DFT results

Calculations on YAG (Y3Al5O12) in Ia-3d with DFT (PBEsol) yield a mean atomic volume of 10.8 Å3/atom. In experiments on it, the volume is 10.83 Å³/atom (diffraction).